Computed values

sinoite (Si2N2O) by PBEsol -> atomic volume 12 A^3/atom [measured: volume 11.82 Å³/atom (diffraction)]
orthorhombic Mo5Ta [Cmmm], +2% equibiaxial strain in (001) by PBE -> atomic volume 17 A^3/atom
rhombohedral WS2 by vdW-DF-cx -> bulk modulus B0 62 GPa [measured: WS2 (P63/mmc): bulk modulus 61 GPa]
monoclinic SnSi2O6 [C2], -1% uniaxial deformation along [001] by MACE-MPA-0 (machine-learned potential) -> strain energy 0.314 meV/atom, uniaxial stress (tension positive) -0.668 GPa